Simulation summary

SeTe (P4/mmm, tetragonal); PET-OMAD-S (machine-learned potential); bulk modulus: 65 GPa
Ga2SSe (P-3m1, trigonal), isolated sheet, 1 layer; PBE+D3(BJ) (remark: doubtful); ionization energy: 6.2 eV
rocksalt hafnium(III) nitride(001) surface (Fm-3m, cubic), 6.8 Å film; RPBE; density of states within about 0.2 eV of the Fermi level: 0.305 states/eV per atom
C3Si5Sn2 (Cm, monoclinic); r²SCAN; density of states within about 0.4 eV of the Fermi level: 0.173 states/eV per atom
AlInN2 (I-42d, tetragonal); PBE0; computed widest gap near the Fermi level: 3.226 eV; computed gap between filled and empty levels: 3.226 eV; vs measured: Al0.5In0.5N (alloy, wurtzite, P63mc): optical gap = 2.56 eV (film, sputtered on sapphire, degenerate n-type 10^20-10^21 cm-3, Burstein-Moss shifted)
N5Ta4(001) surface (I4/m, tetragonal), 8.6 Å film; GGA-PBE; surface energy: 1.5 J/m2
Al2BN3, neutral N vacancy in a sheet, 24-atom cell; PW91; net spin moment of the cell: 1 μB; largest spin moment on one atom: 0.070 μB
CNbV(11-20) surface (P3m1, trigonal), 4.5 Å film; LDA; work function: 3.4 eV
In2AlP2As (P3m1); GGA-PBEsol; transverse speed of sound in a polycrystal: 2.765 km/s; elastic Debye temperature: 316.3 K
CdSe2Zn(11-20) surface (P3m1, trigonal), 6.3 Å film; GGA-PBEsol; computed smallest direct gap: 1.832 eV; vs measured: bulk CdSe2Zn (alloy, F-43m): band gap = 2.1 eV (experimental value quoted from Adachi's 2009 compilation)
tetragonal tungstia(100) surface (P4/ncc, tetragonal), 5.3 Å film; PET-MAD-S 1.6 (machine-learned potential); surface energy: 0.9 J/m2
C3PbSi2 (Imm2, orthorhombic), Ge incorporated on the Si sublattice, 1 in 10; GGA-PBE; lattice constant a: 3.285 Å; lattice constant b: 9.938 Å; lattice constant c: 4.719 Å; mean distance from the doped site to its 4 nearest neighbours: 2.002 Å; change in volume per atom: 1.046 %
Pt5InSi (P4/mmm), Sb substituting for Si, 1 in 4; LDA; substitution energy: 1.9 eV
hexagonal molybdenum monophosphide(11-20) surface, 6.4 Å film; optB88-vdW; density of states within about 0.2 eV of the Fermi level: 0.738 states/eV per atom
AlAsGaP (I212121, orthorhombic), Ge incorporated on the As sublattice, 1 in 8; GGA-PBE; lattice constant a: 5.606 Å; lattice constant b: 5.607 Å; lattice constant c: 11.32 Å; mean distance from the doped site to its 4 nearest neighbours: 2.480 Å; change in volume per atom: 0.262 %
Cd5Se6Zn (R3, rhombohedral), neutral Cd vacancy defect (site 3 of 3), 24-atom cell, from the pure elements; PET-OMat-S (machine-learned potential); defect formation energy: 3.3 eV
MgSe2Zn(11-20) surface (R3m, rhombohedral), 8.2 Å film; PBE0@PBE; computed band gap: 4.0 eV
CoNi2Cl5Br (Cm); rev-vdW-DF2; volume: 20 Å³/atom
CrB-type YGe (Cmcm), (100) surface, 8.6 Å film; GGA-PBEsol (remark: doubtful: it includes the strain energy of another functional's geometry); surface energy: 1.7 J/m2
rock-salt BaTe (Fm-3m), (110) surface, 9.8 Å film; GGA-PBEsol; ionization energy: 4.0 eV; vs measured: BaTe (cubic, Fm-3m): ionisation energy = 4.8 eV (298 K, photoelectric threshold)
HfN7Nb2Zr4 (C2/m, monoclinic); PET-MAD-S 1.6 (machine-learned potential); bulk modulus: 223 GPa
Zr3NbMo2N6 (Cm); LAK; density of states within about 0.4 eV of the Fermi level: 0.221 states/eV per atom
rocksalt scandium monosulphide, Br incorporated on the S sublattice, 1 in 16; r²SCAN; density of states within about 0.4 eV of the Fermi level: 0.533 states/eV per atom
Ag7Li (Fm-3m, cubic); r²SCAN; density of states within about 0.4 eV of the Fermi level: 0.275 states/eV per atom
AlMo3(010) surface (Immm, orthorhombic), 8.8 Å film; GGA-PBEsol; density of states within about 0.2 eV of the Fermi level: 0.864 states/eV per atom
C2HfTa(110) surface (P4/mmm, tetragonal), 4.5 Å film; GGA-PBE (remark: doubtful: it includes the strain energy of another functional's geometry); surface energy: 1.8 J/m2
MoS8V2W (Pmm2, orthorhombic); vdW-DF-cx (remark: doubtful: the average over energy may be far from the value at the Fermi level itself, and can even change the other way); density of states within about 0.4 eV of the Fermi level: 0.457 states/eV per atom
L10 NiFe (P4/mmm), (110) surface, 14.0 Å film; GGA-PBEsol; work function: 4.7 eV
LaNbO8Si2 (I-4m2, tetragonal); r²SCAN+rVV10; computed band gap: 2.7 eV
chromium silicon tritelluride (CrSiTe3) (R-3, rhombohedral), isolated sheet, 2 layers; LDA; ionization energy: 5.4 eV
gallium monophosphide (GaP); WC; volume: 21 Å³/atom; vs measured: volume = 20.24 Å³/atom (diffraction)
Ga4S5Se2TeTl4 (Pm, monoclinic); GGA-PBEsol; mean electron mass: 0.31 m_e